Relaxed structures from a DFT study of interstitial Si in ZrO2 (Pca21)

They can include metastable forms and reference structures, such as a clean host or a free molecule. Learned potentials proposed many of the starting structures, and made any amorphous part.

A periodic cell (O64SiZr32, charge +1, atomic moments summing to 0.7 μB), relaxed in r2SCAN with forces of up to 0.40 eV/Å left:
97
Lattice="10.5722 0 0 5.2861 -10.1442 0 5.2861 0 -10.1948" pbc="T T T"
Zr 13.377 -6.287 -10.174
Zr 10.739 -3.91 -10.171
O 6.722 -0.182 -8.993
O 14.642 -9.984 -8.929
O 20.045 -9.733 -8.88
O 17.306 -5.33 -8.91
O 12.066 -5.195 -8.881
O 9.336 -4.99 -8.929
O 14.663 -4.873 -8.906
O 11.966 -0.242 -8.927
O 11.315 -7.785 -8.787
O 16.542 -7.939 -8.386
O 13.917 -7.287 -8.362
O 6.019 -2.92 -8.369
O 8.644 -2.231 -8.384
O 13.956 -2.089 -8.372
O 11.284 -2.904 -8.348
O 8.824 -7.485 -8.068
Si 10.184 -8.565 -7.795
Zr 7.772 -3.926 -7.651
Zr 10.369 -1.23 -7.651
Zr 13.042 -9.016 -7.631
Zr 18.038 -9.026 -7.571
Zr 15.671 -6.231 -7.635
Zr 13.111 -3.824 -7.64
Zr 5.219 -1.213 -7.615
Zr 10.523 -6.073 -7.509
O 14.432 -9.958 -6.368
O 9.075 -9.925 -6.406
O 6.533 -5.29 -6.375
O 14.473 -4.864 -6.365
O 9.2 -4.821 -6.358
O 11.711 -0.2 -6.351
O 11.9 -5.185 -6.3
O 6.632 -0.376 -6.301
O 12.545 -7.944 -5.866
O 15.161 -7.246 -5.811
O 7.255 -2.956 -5.805
O 12.514 -2.84 -5.828
O 4.601 -2.188 -5.83
O 9.878 -2.184 -5.788
O 7.177 -7.975 -5.75
O 9.948 -7.074 -5.528
Zr 10.791 -8.942 -5.167
Zr 8.121 -6.256 -5.085
Zr 13.406 -6.245 -5.085
Zr 5.483 -3.898 -5.1
Zr 10.753 -3.872 -5.054
Zr 8.105 -1.228 -5.072
Zr 13.391 -1.189 -5.093
Zr 15.958 -8.957 -5.043
O 9.386 -9.955 -3.867
O 11.993 -0.208 -3.865
O 14.626 -9.991 -3.802
O 6.704 -5.291 -3.804
O 12.012 -5.26 -3.794
O 14.65 -4.884 -3.818
O 9.338 -4.846 -3.79
O 6.725 -0.174 -3.809
O 13.946 -7.282 -3.305
O 6.022 -2.893 -3.279
O 11.309 -2.903 -3.251
O 3.369 -2.184 -3.276
O 5.964 -8.033 -3.189
O 11.318 -7.962 -3.24
O 8.617 -7.238 -3.239
O 8.646 -2.217 -3.22
Zr 7.838 -8.996 -2.643
Zr 5.136 -6.262 -2.563
Zr 10.407 -6.276 -2.578
Zr 13.086 -3.895 -2.55
Zr 5.16 -1.183 -2.583
Zr 10.41 -1.229 -2.572
Zr 13.055 -8.962 -2.543
Zr 7.773 -3.929 -2.537
O 1.316 -0.278 -1.369
O 9.19 -9.969 -1.302
O 14.473 -9.998 -1.273
O 11.827 -5.306 -1.269
O 3.879 -4.903 -1.278
O 6.533 -0.209 -1.275
O 6.501 -5.278 -1.237
O 9.158 -4.902 -1.246
O 7.289 -7.977 -0.845
O 4.526 -7.301 -0.802
O 12.531 -7.997 -0.663
O 9.884 -7.265 -0.717
O 1.966 -2.932 -0.704
O 7.235 -2.89 -0.701
O 4.609 -2.215 -0.737
O 9.896 -2.199 -0.698
Zr 5.561 -8.977 -0.307
Zr 13.377 -6.252 -0.061
Zr 10.716 -8.984 -0.042
Zr 10.758 -3.918 -0.016
Zr 2.843 -1.21 -0.036
Zr 8.099 -1.225 -0.029

A periodic cell (O64SiZr32, charge -3, atomic moments summing to 0.7 μB), relaxed in r2SCAN with forces of up to 0.11 eV/Å left:
97
Lattice="10.5722 0 0 5.2861 -10.1442 0 5.2861 0 -10.1948" pbc="T T T"
Zr 13.356 -6.3 -10.17
Zr 10.748 -3.937 -10.168
Zr 13.388 -1.209 -10.182
O 14.691 -10.003 -8.96
O 17.238 -5.267 -8.994
O 12.085 -5.15 -9.001
O 6.761 -0.251 -9.038
O 19.993 -9.81 -8.934
O 14.651 -4.883 -8.927
O 9.325 -4.845 -8.938
O 12.05 -0.163 -8.919
O 11.194 -7.873 -8.704
O 8.425 -7.132 -8.559
O 6.071 -2.921 -8.43
O 11.317 -2.845 -8.376
O 8.667 -2.195 -8.353
O 13.972 -2.152 -8.371
O 16.484 -7.96 -8.349
O 13.823 -7.264 -8.296
Zr 15.665 -6.251 -7.675
Zr 7.777 -3.923 -7.702
Zr 13.066 -3.893 -7.688
Zr 10.433 -1.15 -7.666
Si 10.274 -8.852 -7.561
Zr 18.269 -8.827 -7.601
Zr 5.251 -1.233 -7.593
Zr 12.856 -9.015 -7.536
Zr 10.116 -6.376 -7.392
O 9.225 -9.984 -6.353
O 14.485 -9.948 -6.389
O 6.527 -5.286 -6.436
O 11.843 -5.299 -6.421
O 14.471 -4.858 -6.398
O 11.823 -0.199 -6.377
O 9.185 -4.764 -6.318
O 6.694 -0.435 -6.236
O 15.221 -7.211 -5.782
O 7.266 -2.961 -5.798
O 12.531 -2.908 -5.82
O 4.603 -2.22 -5.782
O 9.932 -2.173 -5.791
O 7.259 -8.005 -5.726
O 12.681 -8.056 -5.584
O 10.05 -6.997 -5.241
Zr 16.01 -8.982 -5.12
Zr 8.137 -6.244 -5.069
Zr 13.401 -6.235 -5.128
Zr 5.498 -3.92 -5.138
Zr 10.775 -3.941 -5.139
Zr 8.175 -1.236 -5.085
Zr 13.407 -1.204 -5.129
Zr 10.841 -8.924 -4.997
O 14.629 -4.866 -3.861
O 11.998 -0.222 -3.875
O 9.359 -9.955 -3.823
O 14.668 -9.97 -3.815
O 6.675 -5.266 -3.837
O 11.999 -5.271 -3.847
O 9.324 -4.802 -3.777
O 6.753 -0.19 -3.762
O 5.974 -8.012 -3.254
O 13.917 -7.223 -3.263
O 6.01 -2.89 -3.28
O 11.302 -2.909 -3.29
O 3.36 -2.175 -3.266
O 8.644 -2.198 -3.214
O 11.293 -7.997 -3.089
O 8.57 -7.218 -3.132
Zr 7.795 -9.001 -2.616
Zr 5.127 -6.258 -2.609
Zr 10.37 -6.26 -2.592
Zr 13.072 -3.891 -2.582
Zr 5.165 -1.189 -2.553
Zr 10.427 -1.235 -2.588
Zr 13.082 -8.944 -2.531
Zr 7.762 -3.917 -2.543
O 1.287 -0.253 -1.374
O 9.182 -9.955 -1.295
O 14.447 -10.013 -1.286
O 6.502 -5.289 -1.292
O 11.785 -5.258 -1.34
O 3.91 -4.862 -1.322
O 9.139 -4.899 -1.254
O 6.53 -0.219 -1.252
O 4.552 -7.31 -0.868
O 7.255 -7.996 -0.794
O 12.524 -7.989 -0.709
O 9.892 -7.238 -0.662
O 1.979 -2.916 -0.749
O 7.255 -2.883 -0.725
O 4.638 -2.205 -0.736
O 9.91 -2.186 -0.721
Zr 5.493 -8.988 -0.243
Zr 13.372 -6.236 -0.091
Zr 10.745 -8.973 -0.013
Zr 10.753 -3.916 -0.027
Zr 2.862 -1.203 -0.023

A periodic cell (O128SiZr64, charge -4), relaxed in r2SCAN with forces of up to 0.22 eV/Å left:
193
Lattice="0 10.1442 10.1948 0 10.1442 -10.1948 -10.5722 10.1442 0" pbc="T T T"
O -1.2 10.315 -8.965
O -3.862 14.992 -8.913
O -6.515 15.386 -8.936
O -9.155 20.104 -8.911
O -1.907 12.997 -8.447
O -7.229 18.074 -8.35
Zr -2.796 11.291 -7.769
Zr -0.157 8.968 -7.669
Zr -5.446 14.012 -7.682
Zr -8.102 16.378 -7.658
O -1.424 10.327 -6.42
O -4.118 15.003 -6.355
O -6.722 15.399 -6.4
O -9.352 20.094 -6.372
O -1.475 15.366 -6.344
O -3.335 12.334 -6.124
O -6.064 12.975 -5.957
O -0.719 7.955 -5.841
O -8.641 17.405 -5.826
O -3.346 17.416 -5.835
O -6.006 18.106 -5.804
O -8.651 22.452 -5.759
O -0.757 13.014 -5.742
Zr -5.074 11.335 -5.211
Zr -2.482 8.992 -5.105
Zr -7.744 14.044 -5.125
Zr -10.413 16.407 -5.104
Zr -5.113 16.404 -5.092
Zr -7.764 19.107 -5.097
Zr -10.426 21.462 -5.1
Zr -2.621 13.883 -4.983
O -4.224 12.759 -3.979
O -3.891 10.012 -3.853
O -1.219 10.308 -3.873
O -6.489 10.368 -3.86
O -3.795 15.207 -3.859
O -6.513 15.42 -3.867
O -1.224 5.272 -3.817
O -9.15 15.006 -3.832
O -1.199 15.364 -3.79
O -9.149 20.097 -3.826
O -3.852 20.116 -3.82
O -6.498 20.483 -3.822
O -9.139 25.176 -3.804
O -1.951 7.957 -3.281
O -7.153 13.003 -3.325
O -9.882 17.402 -3.296
O -4.567 17.469 -3.295
O -7.24 18.11 -3.269
O -1.915 18.16 -3.271
O -9.892 22.452 -3.241
O -7.256 23.195 -3.233
O -1.945 13.036 -3.063
Zr -0.157 3.893 -2.567
Zr -5.45 9.002 -2.569
Zr -0.165 8.984 -2.583
Zr -5.355 13.926 -2.638
Zr -8.089 16.387 -2.569
Zr -8.097 21.469 -2.558
Zr -2.813 6.268 -2.541
Zr -8.037 11.339 -2.526
Zr -0.157 14.022 -2.502
Zr -2.742 16.424 -2.541
Zr -5.455 19.091 -2.538
Zr -2.962 11.362 -2.415
O -4.901 11.846 -1.972
O -3.93 15.124 -1.4
O -1.427 5.244 -1.279
O -3.929 9.653 -1.273
O -6.758 10.216 -1.26
O -1.358 10.293 -1.333
O -9.388 15.055 -1.277
O -6.769 15.482 -1.304
O -9.341 20.085 -1.281
O -4.066 20.11 -1.302
O -6.724 20.48 -1.278
O -9.328 25.176 -1.266
O -1.39 15.414 -1.242
O -0.709 7.928 -0.758
O -0.684 2.888 -0.738
O -5.989 7.925 -0.7
O -8.584 12.355 -0.696
O -8.667 17.407 -0.714
O -3.374 17.432 -0.721
O -6.015 18.093 -0.698
O -0.702 18.095 -0.738
O -8.642 22.463 -0.723
O -3.337 22.466 -0.734
O -6.004 23.174 -0.743
O -8.647 27.539 -0.724
O -3.294 7.149 -0.635
O -0.645 13.085 -0.625
O -2.971 11.952 -0.323
Si -5.43 13.484 -0.114
Zr -2.486 3.886 -0.023
Zr -5.116 6.25 0
Zr -7.789 8.926 0.024
Zr -2.421 8.925 -0.011
Zr -5.03 11.079 0.034
Zr -10.394 11.351 -0.003
Zr -2.572 13.944 0.047
Zr -5.148 16.282 -0.001
Zr -10.433 16.394 0
Zr -7.77 19.085 -0.005
Zr -2.487 19.087 -0.046
Zr -10.439 21.461 -0.024
Zr -5.141 21.463 -0.049
Zr -7.773 24.176 -0.029
Zr -10.441 26.511 -0.011
Zr -7.831 14.115 0.08
O -3.884 20.073 1.218
O -1.254 5.255 1.284
O -3.848 9.824 1.335
O -6.537 10.298 1.306
O -1.209 10.296 1.271
O -9.258 15.05 1.328
O -3.806 15.133 1.345
O -1.22 15.397 1.295
O -9.16 20.123 1.269
O -6.511 20.5 1.252
O -9.158 25.163 1.27
O -6.664 15.657 1.373
O -4.594 22.468 1.73
O -9.878 17.434 1.814
O -1.934 18.119 1.807
O -7.252 23.168 1.779
O -9.872 27.547 1.82
O -4.615 7.208 1.871
O -1.917 7.916 1.851
O -9.903 12.318 1.865
O -4.592 17.417 1.858
O -7.299 18.199 1.903
O -9.905 22.462 1.853
O -2.001 13.083 1.975
O -7.388 13.162 2.063
O -4.661 12.134 2.241
Zr -5.498 14.031 2.517
Zr -0.177 14.031 2.546
Zr -5.474 19.088 2.51
Zr -8.094 21.476 2.528
Zr -0.221 3.893 2.586
Zr -2.815 6.227 2.567
Zr -5.449 8.939 2.574
Zr -0.165 8.968 2.56
Zr -8.094 11.345 2.567
Zr -2.83 11.312 2.56
Zr -8.138 16.432 2.586
Zr -2.789 16.44 2.575
O -6.713 10.335 3.841
O -1.41 10.332 3.83
O -4.061 15.009 3.842
O -1.413 15.418 3.842
O -9.349 20.101 3.835
O -4.052 20.072 3.775
O -6.717 20.473 3.795
O -9.356 25.176 3.819
O -4.047 9.903 3.862
O -9.386 15.027 3.858
O -6.713 15.42 3.864
O -0.704 7.944 4.387
O -0.678 13.058 4.427
O -8.653 17.41 4.435
O -3.349 17.406 4.417
O -5.989 18.107 4.39
O -8.643 22.484 4.366
O -3.271 12.267 4.517
O -5.995 13.056 4.488
Zr -2.479 8.964 5.098
Zr -5.104 11.336 5.067
Zr -7.767 14.032 5.091
Zr -2.485 14.037 5.093
Zr -10.449 16.371 5.125
Zr -5.123 16.389 5.087
Zr -7.754 19.12 5.086
Zr -10.39 21.488 5.099
O -1.196 10.365 6.369
O -3.86 15.037 6.384
O -6.506 15.419 6.385
O -9.12 20.113 6.391
O -9.876 17.402 6.948
O -7.217 18.114 6.922
O -9.824 22.479 6.946
O -4.595 12.328 6.951
O -1.933 13.054 6.954
O -4.587 17.412 6.954
Zr -0.146 8.986 7.638
Zr -2.803 11.334 7.618
Zr -5.458 14.034 7.629
Zr -8.087 16.41 7.635
O -1.422 10.339 8.903
O -4.08 14.999 8.918
O -6.71 15.408 8.915
O -9.363 20.123 8.936

A periodic cell (O128SiZr64, charge -3, atomic moments summing to 0.7 μB), relaxed in r2SCAN:
193
Lattice="0 10.1442 10.1948 0 10.1442 -10.1948 -10.5722 10.1442 0" pbc="T T T"
O -1.196 10.296 -8.985
O -3.845 14.996 -8.895
O -6.494 15.386 -8.939
O -9.137 20.114 -8.918
O -1.882 12.989 -8.466
O -7.214 18.089 -8.364
Zr -2.786 11.294 -7.783
Zr -0.146 8.975 -7.675
Zr -5.43 14.011 -7.675
Zr -8.082 16.398 -7.67
O -1.415 10.333 -6.433
O -6.712 15.408 -6.418
O -9.341 20.1 -6.383
O -4.113 15.012 -6.32
O -1.468 15.368 -6.345
O -3.331 12.355 -6.155
O -6.062 12.981 -5.95
O -0.718 7.958 -5.857
O -0.756 13.021 -5.752
O -8.636 17.414 -5.835
O -3.345 17.413 -5.813
O -5.998 18.113 -5.81
O -8.639 22.477 -5.801
Zr -5.072 11.317 -5.234
Zr -7.765 14.056 -5.167
Zr -2.474 9 -5.108
Zr -10.415 16.417 -5.103
Zr -5.116 16.425 -5.092
Zr -7.763 19.117 -5.11
Zr -10.414 21.471 -5.117
Zr -2.608 13.887 -4.992
O -4.207 12.729 -4.009
O -3.885 10.022 -3.851
O -1.209 10.315 -3.886
O -6.479 10.374 -3.863
O -6.549 15.436 -3.901
O -1.222 5.275 -3.815
O -9.157 15.005 -3.846
O -3.82 15.177 -3.769
O -1.209 15.377 -3.785
O -9.145 20.108 -3.836
O -3.854 20.102 -3.822
O -6.499 20.493 -3.835
O -9.139 25.181 -3.805
O -7.184 12.994 -3.372
O -1.942 7.963 -3.289
O -9.878 17.411 -3.302
O -4.583 17.447 -3.258
O -7.237 18.124 -3.27
O -1.928 18.101 -3.273
O -9.874 22.469 -3.262
O -7.236 23.195 -3.253
O -1.922 13.027 -3.098
Zr -5.415 13.906 -2.799
Zr -0.15 3.894 -2.575
Zr -5.443 9.01 -2.559
Zr -0.165 8.991 -2.588
Zr -8.099 16.398 -2.583
Zr -5.464 19.11 -2.55
Zr -8.089 21.48 -2.568
Zr -2.806 6.274 -2.539
Zr -8.048 11.331 -2.528
Zr -0.153 14.027 -2.521
Zr -2.761 16.441 -2.522
Zr -2.949 11.378 -2.429
O -4.874 11.93 -1.952
O -1.417 5.246 -1.279
O -3.944 9.705 -1.259
O -6.747 10.243 -1.27
O -1.352 10.302 -1.341
O -9.365 15.057 -1.294
O -6.731 15.562 -1.315
O -9.331 20.089 -1.291
O -4.052 20.084 -1.303
O -6.713 20.49 -1.292
O -9.347 25.19 -1.267
O -4.108 14.753 -1.18
O -1.457 15.379 -1.229
O -0.707 7.934 -0.757
O -0.731 18.064 -0.761
O -0.68 2.888 -0.75
O -5.986 7.927 -0.709
O -8.567 12.369 -0.72
O -3.389 17.34 -0.719
O -8.662 17.417 -0.716
O -6 18.138 -0.671
O -8.626 22.464 -0.73
O -3.33 22.461 -0.743
O -5.995 23.175 -0.746
O -8.652 27.555 -0.725
O -3.294 7.171 -0.647
O -0.606 13.084 -0.63
O -2.933 11.966 -0.32
Si -5.291 13.648 -0.254
Zr -5.131 21.463 -0.057
Zr -2.477 3.888 -0.024
Zr -5.109 6.256 0.005
Zr -7.767 8.946 0.011
Zr -2.427 8.94 -0.016
Zr -4.999 11.211 0.044
Zr -10.379 11.367 -0.005
Zr -7.755 14.148 0.034
Zr -10.419 16.391 -0.009
Zr -7.771 19.1 -0.01
Zr -2.487 19.071 -0.049
Zr -10.419 21.446 -0.029
Zr -7.765 24.175 -0.025
Zr -10.429 26.516 -0.003
Zr -2.446 13.916 0.119
Zr -5.186 16.36 0.067
O -3.879 20.065 1.213
O -6.512 20.512 1.244
O -1.243 5.261 1.283
O -3.852 9.855 1.325
O -6.517 10.323 1.291
O -1.205 10.303 1.272
O -9.231 15.038 1.307
O -1.18 15.373 1.311
O -9.162 20.121 1.263
O -9.133 25.172 1.273
O -3.796 15.123 1.358
O -6.669 15.676 1.402
O -4.586 22.467 1.717
O -9.882 17.429 1.815
O -1.928 18.099 1.786
O -9.886 22.465 1.834
O -7.238 23.175 1.785
O -9.864 27.555 1.805
O -4.603 7.219 1.87
O -1.925 7.933 1.859
O -9.878 12.324 1.856
O -7.287 13.131 1.936
O -4.589 17.421 1.877
O -7.298 18.205 1.901
O -1.954 13.07 2.004
O -4.631 12.181 2.172
Zr -5.443 8.96 2.55
Zr -8.071 11.358 2.542
Zr -5.463 14.061 2.502
Zr -5.484 19.104 2.507
Zr -8.091 21.479 2.519
Zr -0.205 3.901 2.57
Zr -2.804 6.235 2.571
Zr -0.162 8.966 2.558
Zr -2.821 11.301 2.561
Zr -0.133 14.021 2.576
Zr -8.153 16.438 2.595
Zr -2.776 16.437 2.593
O -6.702 10.34 3.827
O -1.403 10.337 3.832
O -1.406 15.416 3.848
O -9.342 20.101 3.832
O -4.041 20.07 3.767
O -6.71 20.477 3.788
O -9.344 25.197 3.816
O -4.041 9.916 3.851
O -9.381 15.034 3.852
O -4.058 15.016 3.853
O -6.705 15.417 3.863
O -8.658 22.493 4.337
O -0.707 7.948 4.389
O -5.988 13.056 4.442
O -0.666 13.062 4.446
O -8.654 17.413 4.442
O -3.34 17.408 4.417
O -5.985 18.112 4.387
O -3.276 12.274 4.498
Zr -2.48 8.969 5.088
Zr -5.106 11.348 5.067
Zr -7.757 14.04 5.092
Zr -2.48 14.037 5.1
Zr -10.452 16.372 5.125
Zr -5.12 16.399 5.097
Zr -7.746 19.119 5.087
Zr -10.388 21.48 5.102
O -1.201 10.327 6.37
O -3.855 15.038 6.392
O -6.5 15.423 6.388
O -9.121 20.107 6.388
O -4.59 12.326 6.946
O -1.928 13.043 6.947
O -9.88 17.403 6.948
O -7.216 18.12 6.923
O -9.837 22.468 6.939
O -4.579 17.419 6.954
Zr -0.139 8.979 7.644
Zr -2.799 11.328 7.619
Zr -5.449 14.039 7.635
Zr -8.085 16.418 7.639
O -1.426 10.319 8.9
O -4.073 15.007 8.929
O -6.714 15.406 8.915
O -9.365 20.124 8.933

A periodic cell (O64SiZr32, charge -3, net moment 1 μB), relaxed in HSE06 with forces of up to 0.12 eV/Å left:
97
Lattice="10.5722 0 0 5.2861 -10.1442 0 5.2861 0 -10.1948" pbc="T T T"
Zr 16.132 -9.073 -10.152
Zr 13.359 -6.154 -10.158
Zr 13.404 -1.21 -10.187
Zr 18.675 -6.361 -10.07
Zr 10.697 -3.901 -10.149
Zr 15.925 -3.948 -10.104
O 6.686 -0.202 -8.956
O 14.617 -10.019 -8.947
O 19.928 -9.965 -8.939
O 9.354 -4.934 -8.883
O 11.982 -0.25 -8.854
O 11.944 -5.251 -8.839
O 17.308 -5.173 -8.813
O 14.472 -4.634 -8.738
O 11.235 -7.971 -8.436
O 13.881 -7.205 -8.355
O 8.619 -2.217 -8.382
O 11.218 -2.885 -8.317
O 5.965 -2.849 -8.333
O 13.855 -2.123 -8.269
O 8.595 -7.234 -8.234
O 16.481 -8.086 -8.024
Zr 13.054 -8.964 -7.757
Zr 15.606 -6.226 -7.656
Zr 5.07 -1.191 -7.654
Zr 18.286 -8.965 -7.621
Zr 10.419 -6.272 -7.608
Zr 7.75 -3.858 -7.584
Zr 10.386 -1.165 -7.629
Zr 12.987 -3.865 -7.544
O 9.129 -9.962 -6.385
O 14.399 -9.968 -6.406
O 9.103 -4.891 -6.366
O 6.502 -0.203 -6.402
O 6.444 -5.264 -6.323
O 11.705 -5.234 -6.27
O 14.353 -4.925 -6.274
O 11.779 -0.213 -6.323
O 12.493 -7.922 -6.122
O 9.808 -7.283 -5.86
O 7.185 -2.878 -5.775
O 4.548 -2.202 -5.803
O 9.812 -2.193 -5.821
O 7.233 -7.982 -5.721
O 15.067 -7.27 -5.684
O 12.463 -2.837 -5.749
Zr 10.782 -8.956 -5.204
Zr 16.016 -8.94 -5.096
Zr 8.055 -6.236 -5.118
Zr 5.384 -3.916 -5.063
Zr 8.079 -1.157 -5.081
Zr 13.374 -1.146 -5.09
Zr 13.252 -6.398 -4.96
Zr 10.705 -3.844 -5.027
O 11.656 -7.566 -3.963
O 14.663 -9.993 -3.884
O 9.377 -9.934 -3.853
O 9.293 -4.853 -3.855
O 6.695 -5.256 -3.791
O 12.02 -0.165 -3.793
O 6.682 -0.111 -3.832
O 12.037 -5.102 -3.735
O 14.646 -4.903 -3.749
O 8.657 -7.289 -3.325
O 5.955 -2.847 -3.26
O 3.342 -2.182 -3.28
O 8.603 -2.175 -3.267
O 5.988 -7.957 -3.225
O 11.254 -2.836 -3.228
O 13.927 -7.266 -3.086
Zr 10.428 -6.386 -2.778
Zr 7.777 -8.957 -2.519
Zr 5.108 -6.262 -2.497
Zr 7.724 -3.868 -2.53
Zr 13.091 -3.823 -2.505
Zr 5.118 -1.131 -2.541
Zr 10.373 -1.144 -2.547
Zr 12.874 -8.891 -2.406
O 10.95 -8.364 -1.937
O 9.073 -10.083 -1.282
O 14.456 -9.99 -1.334
O 9.087 -4.753 -1.286
O 1.206 -0.193 -1.275
O 11.711 -5.529 -1.153
O 6.45 -5.219 -1.25
O 3.782 -4.928 -1.218
O 6.591 -0.429 -1.241
O 4.511 -2.27 -0.753
O 7.274 -7.933 -0.738
O 12.438 -2.962 -0.705
O 9.834 -2.19 -0.68
O 4.649 -7.22 -0.646
O 7.198 -2.931 -0.629
O 12.888 -8.292 -0.352
Si 10.543 -6.639 -0.241
Zr 5.428 -8.972 -0.029
Zr 2.766 -1.243 -0.006

A periodic cell (O64SiZr32, charge -4), relaxed in HSE06 with forces of up to 0.14 eV/Å left:
97
Lattice="10.5722 0 0 5.2861 -10.1442 0 5.2861 0 -10.1948" pbc="T T T"
Zr 16.111 -9.204 -10.161
Zr 15.975 -4.025 -10.181
Zr 10.681 -3.899 -10.172
Zr 8.04 -1.225 -10.19
Zr 13.43 -1.246 -10.191
Zr 18.55 -6.331 -10.144
Zr 13.302 -6.183 -10.125
O 6.673 -0.193 -8.951
O 14.613 -10.008 -8.92
O 19.926 -9.979 -8.939
O 11.897 -5.243 -8.864
O 9.3 -4.897 -8.899
O 11.996 -0.273 -8.85
O 17.3 -5.155 -8.832
O 14.47 -4.656 -8.793
O 11.198 -7.97 -8.411
O 8.612 -2.195 -8.354
O 8.538 -7.214 -8.275
O 5.968 -2.854 -8.348
O 11.211 -2.89 -8.313
O 13.864 -2.14 -8.274
O 13.765 -7.172 -8.237
O 16.464 -8.125 -7.945
Zr 13.034 -8.974 -7.728
Zr 10.358 -6.254 -7.652
Zr 5.078 -1.207 -7.654
Zr 18.288 -8.951 -7.619
Zr 15.575 -6.256 -7.648
Zr 7.741 -3.855 -7.598
Zr 12.992 -3.885 -7.572
Zr 10.389 -1.183 -7.607
O 9.123 -9.969 -6.385
O 14.399 -9.972 -6.392
O 9.104 -4.886 -6.361
O 6.489 -0.211 -6.395
O 6.45 -5.273 -6.332
O 11.704 -5.262 -6.326
O 14.357 -4.917 -6.292
O 11.78 -0.221 -6.312
O 12.504 -7.989 -6.046
O 9.798 -7.288 -5.897
O 7.187 -2.878 -5.772
O 12.476 -2.841 -5.786
O 4.559 -2.207 -5.799
O 9.817 -2.193 -5.813
O 7.255 -7.985 -5.681
O 15.065 -7.269 -5.644
Zr 10.772 -8.934 -5.188
Zr 16.028 -8.941 -5.096
Zr 8.088 -6.237 -5.088
Zr 5.399 -3.926 -5.075
Zr 8.083 -1.16 -5.077
Zr 13.377 -1.155 -5.085
Zr 13.233 -6.407 -4.967
Zr 10.726 -3.869 -5.05
O 14.68 -9.997 -3.876
O 9.379 -9.906 -3.855
O 11.622 -7.517 -3.937
O 6.716 -5.248 -3.795
O 12.071 -5.064 -3.848
O 9.342 -4.867 -3.84
O 14.661 -4.906 -3.761
O 6.688 -0.111 -3.837
O 12.036 -0.143 -3.791
O 8.689 -7.265 -3.277
O 5.961 -2.854 -3.252
O 11.276 -2.808 -3.279
O 8.605 -2.18 -3.265
O 3.36 -2.127 -3.281
O 5.998 -7.947 -3.209
O 13.899 -7.249 -3.049
Zr 10.487 -6.354 -2.618
Zr 5.114 -1.132 -2.564
Zr 7.792 -8.937 -2.522
Zr 5.105 -6.256 -2.491
Zr 7.748 -3.879 -2.528
Zr 13.104 -3.85 -2.525
Zr 10.399 -1.152 -2.546
Zr 12.871 -8.906 -2.393
O 10.943 -8.435 -1.952
O 11.896 -5.132 -1.403
O 9.079 -10.073 -1.273
O 14.457 -10.007 -1.326
O 6.463 -5.234 -1.259
O 9.078 -4.826 -1.297
O 6.622 -0.474 -1.255
O 1.196 -0.159 -1.276
O 3.854 -4.886 -1.228
O 7.261 -7.939 -0.701
O 1.893 -2.86 -0.707
O 4.548 -2.224 -0.726
O 9.84 -2.233 -0.712
O 4.62 -7.213 -0.649
O 7.217 -2.965 -0.622
O 12.867 -8.307 -0.354
Si 10.442 -6.798 -0.106
Zr 5.397 -8.959 -0.026

A periodic cell (O64SiZr32, charge -3, net moment 1 μB), relaxed in DD-RSH-CAM with forces of up to 0.15 eV/Å left:
97
Lattice="10.5722 0 0 5.2861 -10.1442 0 5.2861 0 -10.1948" pbc="T T T"
Zr 8.048 -1.244 -10.191
Zr 13.397 -1.213 -10.182
Zr 16.144 -9.055 -10.141
Zr 18.669 -6.355 -10.055
Zr 13.337 -6.16 -10.144
Zr 10.692 -3.891 -10.137
Zr 15.92 -3.942 -10.088
O 6.713 -0.18 -8.952
O 14.64 -10.034 -8.943
O 19.952 -9.98 -8.937
O 9.375 -4.95 -8.879
O 11.961 -5.231 -8.829
O 17.326 -5.153 -8.799
O 12.003 -0.223 -8.839
O 14.495 -4.638 -8.711
O 11.254 -7.946 -8.462
O 13.888 -7.216 -8.359
O 5.98 -2.824 -8.359
O 8.633 -2.238 -8.409
O 8.613 -7.254 -8.255
O 11.233 -2.861 -8.343
O 13.865 -2.134 -8.291
O 16.5 -8.068 -8.035
Zr 13.06 -8.96 -7.742
Zr 18.287 -8.952 -7.598
Zr 10.422 -6.277 -7.599
Zr 15.604 -6.228 -7.645
Zr 7.751 -3.847 -7.569
Zr 5.068 -1.199 -7.642
Zr 10.387 -1.167 -7.619
Zr 12.994 -3.861 -7.535
O 9.108 -9.984 -6.378
O 14.372 -9.989 -6.405
O 9.072 -4.915 -6.365
O 6.475 -0.185 -6.399
O 6.418 -5.246 -6.309
O 11.68 -5.212 -6.268
O 14.325 -4.944 -6.255
O 11.753 -0.196 -6.309
O 12.478 -7.904 -6.133
O 9.798 -7.305 -5.884
O 7.17 -2.856 -5.797
O 12.45 -2.817 -5.768
O 4.532 -2.226 -5.828
O 9.793 -2.222 -5.847
O 7.225 -7.965 -5.733
O 15.056 -7.291 -5.709
Zr 10.775 -8.955 -5.191
Zr 16.018 -8.932 -5.076
Zr 8.051 -6.236 -5.103
Zr 8.078 -1.162 -5.069
Zr 13.37 -1.152 -5.075
Zr 13.255 -6.406 -4.958
Zr 5.378 -3.912 -5.048
Zr 10.706 -3.838 -5.014
O 11.654 -7.565 -3.972
O 9.405 -9.959 -3.853
O 14.706 -10.031 -3.89
O 9.316 -4.871 -3.851
O 6.717 -5.242 -3.78
O 6.71 -0.103 -3.824
O 12.053 -0.147 -3.78
O 12.058 -5.099 -3.729
O 14.668 -4.917 -3.737
O 8.679 -7.314 -3.349
O 5.967 -2.832 -3.276
O 11.271 -2.817 -3.255
O 3.363 -2.207 -3.301
O 8.616 -2.2 -3.287
O 6.001 -7.939 -3.245
O 13.939 -7.292 -3.118
Zr 10.438 -6.396 -2.788
Zr 7.785 -8.951 -2.508
Zr 5.106 -6.269 -2.484
Zr 7.728 -3.863 -2.513
Zr 13.096 -3.823 -2.497
Zr 10.377 -1.153 -2.53
Zr 5.123 -1.135 -2.528
Zr 12.868 -8.887 -2.391
O 10.949 -8.377 -1.939
O 9.051 -10.102 -1.285
O 14.433 -10.008 -1.337
O 9.052 -4.762 -1.259
O 1.183 -0.17 -1.267
O 6.423 -5.207 -1.239
O 3.754 -4.945 -1.213
O 6.573 -0.419 -1.222
O 11.682 -5.508 -1.146
O 7.266 -7.908 -0.762
O 4.496 -2.288 -0.776
O 4.637 -7.237 -0.669
O 12.421 -2.938 -0.731
O 9.818 -2.208 -0.702
O 7.183 -2.915 -0.65
O 12.889 -8.275 -0.367
Si 10.538 -6.628 -0.246
Zr 5.421 -8.968 -0.015
